Calculations on RuPtO4 (Cmmm) (-2.4% biaxial strain in the (001) plane) with DFT (PBEsol) (remark: without LO-TO splitting) yield a highest-frequency Γ mode without LO–TO splitting of 784 cm^-1.

With r2SCAN+D4, we obtain for CuSr₂LiO₄ (P4/mmm, #123) (using the LiSr₂AgO₄ cell parameters) (remark: without LO-TO splitting) a highest-frequency Γ mode without LO–TO splitting of 549 cm^-1.

Calculations on In2Al2PSb3 (R3m) with PET-OMAD-S (machine-learned potential) (remark: without LO-TO splitting) yield a highest-frequency Γ mode without LO–TO splitting of 404 cm^-1.

With DFT (PBEsol), we obtain for chalcopyrite CdSiAs₂ (I-42d, #122) (strained +1.5% in shear between [110] and [001]) (remark: without LO-TO splitting) a highest-frequency Γ mode without LO–TO splitting of 381 cm^-1.

With PET-OMat-S (machine-learned potential), we obtain for MoNb₂HfC₄ (P2/m, #10) (remark: without LO-TO splitting) a highest-frequency Γ mode without LO–TO splitting of 690 cm^-1.

Calculations on MgRb₂SiSe₄ (I-42m, #121) with MACE-MPA-0 (machine-learned potential) (remark: without LO-TO splitting) yield a highest-frequency Γ mode without LO–TO splitting of 391 cm^-1.

With DFT (PBEsol), we obtain for Cs2RbSbF6 (Fm-3m) (remark: without LO-TO splitting) a highest-frequency Γ mode without LO–TO splitting of 452 cm^-1.

With DFT (PBEsol), we obtain for Ag4CaAs2 (R-3m) (remark: without LO-TO splitting) a highest-frequency Γ mode without LO–TO splitting of 180 cm^-1.

Calculations on CsMgH2F (P4/mmm) with SOGGA (remark: without LO-TO splitting) yield a highest-frequency Γ mode without LO–TO splitting of 905 cm^-1.

With DFT (PBEsol), we obtain for Cd₃K₆O (C2/m, #12) (remark: without LO-TO splitting) a highest-frequency Γ mode without LO–TO splitting of 271 cm^-1.

With PET-OMAD-S (machine-learned potential), we obtain for KRbAl2Te4 (P2/m) (remark: without LO-TO splitting) a highest-frequency Γ mode without LO–TO splitting of 359 cm^-1.

Calculations on Cu₂AuPtPd (Cm, #8) with DFT (PBEsol) (remark: without LO-TO splitting) yield a highest-frequency Γ mode without LO–TO splitting of 212 cm^-1.

When KH2N (P21/m) is measured, the highest zone-centre phonon is 3253 cm⁻¹ (powder, 295 K, ATR FT-IR). Calculations on KH2N (P21/m) with AM05 (remark: without LO-TO splitting) yield a highest-frequency Γ mode without LO–TO splitting of 3350 cm^-1.

With DFT (PBEsol), we obtain for Ba3MoSe6 (C2/m) (remark: without LO-TO splitting) a highest-frequency Γ mode without LO–TO splitting of 225 cm^-1.

With PET-MAD-S 1.6+D3(BJ) (machine-learned potential), we obtain for GeHfO₃ (R3m, #160) (remark: without LO-TO splitting) a highest-frequency Γ mode without LO–TO splitting of 667 cm^-1.

With PET-MAD-S 1.6 (machine-learned potential), we obtain for Bi3Sb2Se (P-3m1) (remark: without LO-TO splitting) a highest-frequency Γ mode without LO–TO splitting of 137 cm^-1.

With HSE06 hybrid DFT, we obtain for Ga₂PtCuSr (I-4m2, #119) (remark: without LO-TO splitting) a highest-frequency Γ mode without LO–TO splitting of 206 cm^-1.

Calculations on CaBaOS (P6₃mc, #186) with BEEF-vdW (remark: without LO-TO splitting) yield a highest-frequency Γ mode without LO–TO splitting of 525 cm^-1.

Calculations on Sn₄NiCu (R-3m, #166) with DFT (PBEsol) (remark: without LO-TO splitting) yield a highest-frequency Γ mode without LO–TO splitting of 161 cm^-1.

With PET-OMAD-S+D3(BJ) (machine-learned potential), we obtain for GaBrI2 (Cm) (remark: without LO-TO splitting) a highest-frequency Γ mode without LO–TO splitting of 290 cm^-1.

Calculations on LuWO4 (P2/c) with DFT (PBEsol) (remark: without LO-TO splitting) yield a highest-frequency Γ mode without LO–TO splitting of 822 cm^-1.

With DFT (PBEsol), we obtain for SnRbP (P3m1, #156) (remark: without LO-TO splitting) a highest-frequency Γ mode without LO–TO splitting of 296 cm^-1.

With PET-OMAD-S (machine-learned potential), we obtain for Al₄As₃Bi (Amm2, #38) (using the Ga₄As₃Bi cell parameters) (remark: without LO-TO splitting) a highest-frequency Γ mode without LO–TO splitting of 355 cm^-1.

With DFT (PBEsol), we obtain for Ca2Ni (I4/mcm) (remark: without LO-TO splitting) a highest-frequency Γ mode without LO–TO splitting of 212 cm^-1.

With r2SCAN meta-GGA, we obtain for IrKCs₂H₆ (Fm-3m, #225) (remark: without LO-TO splitting) a highest-frequency Γ mode without LO–TO splitting of 1992 cm^-1.

With PET-OMat-S (machine-learned potential), we obtain for ScZr2N3 (P-3m1) (on the lattice of YZr2N3) (remark: without LO-TO splitting) a highest-frequency Γ mode without LO–TO splitting of 465 cm^-1.

Calculations on Ag₂BC₂ (I4/mmm, #139) (using the Mg₂BC₂ cell parameters) with HSE12 (remark: without LO-TO splitting) yield a highest-frequency Γ mode without LO–TO splitting of 1621 cm^-1.

Calculations on InAl3As4 (Pmm2) with HSE06 hybrid DFT (remark: without LO-TO splitting) yield a highest-frequency Γ mode without LO–TO splitting of 379 cm^-1.

Calculations on Ag₅Pd (Cmmm, #65) ((100) in-plane biaxial strain of +0.8%) with EAM (force field) (remark: without LO-TO splitting) yield a highest-frequency Γ mode without LO–TO splitting of 179 cm^-1.

With MACE-MPA-0 (machine-learned potential), we obtain for ordered Cd₀.₅Mg₀.₅S₀.₅Se₀.₅ (R3m, #160) (remark: without LO-TO splitting) a highest-frequency Γ mode without LO–TO splitting of 349 cm^-1.

With SevenNet-0+D3(BJ) (machine-learned potential), we obtain for CsH2I (Pmmn) (remark: doubtful: it relaxed to a cell whose proportions differ from the given one's by over 8%; without LO-TO splitting) a highest-frequency Γ mode without LO–TO splitting of 4157 cm^-1.

With r2SCAN+D3(BJ), we obtain for RuCs₂O₂Cl₄ (I4/mmm, #139) (remark: without LO-TO splitting) a highest-frequency Γ mode without LO–TO splitting of 906 cm^-1.